r²SCAN run on hexagonal WZnN₂ (P6₃/mmc), (101̄0) in-plane biaxial strain of -2.25%, no out-of-plane cell relaxation finished: calculated band gap = 0.66 eV
DD-RSH-CAM run on tetragonal Mg₃SrS₄ (P4/mmm) finished: calculated band gap = 3.59 eV
HSE run on monoclinic Cd₃Ca₂SrO₆ (C2/m) finished: calculated band gap = 2.85 eV
HSEsol run on CuNiSb (P4/nmm), on the lattice of RhNiSb finished: calculated band gap = 0.00 eV
GGA-PBEsol run on cubic triiron tetraoxide, external pressure of 15 GPa finished: calculated band gap = 0.00 eV
HSE run on rhombohedral ordered SrSe₀.₅Te₀.₅ (R3̄m) finished: calculated band gap = 2.56 eV
HSE run on monoclinic gallium sesquiselenide (Ga₂Se₃) (Cm) finished: calculated band gap = 1.66 eV; vs experiment: Ga2Se3 (phase not stated): band gap 2.0 eV
r²SCAN+SOC run on orthorhombic InPt₂Zn (Pmm2), -0.5% (010) biaxial strain finished: calculated band gap = 0.00 eV
HSE run on chalcopyrite zinc silicon diarsenide finished: calculated band gap = 1.77 eV; vs experiment: band gap 1.7 eV
HSE run on tetragonal Ca₃AsBrCl₂ (P4/mmm), in the Ca₃SbBrCl₂ lattice finished: calculated band gap = 2.82 eV
B1WC run on WZ aluminium arsenide finished: calculated band gap = 2.48 eV; vs experiment: AlAs (cubic, F-43m): band gap 2.16 eV (indirect)
HSE run on orthorhombic Ag₅ZnHf₆ (Cmm2) finished: calculated band gap = 0.00 eV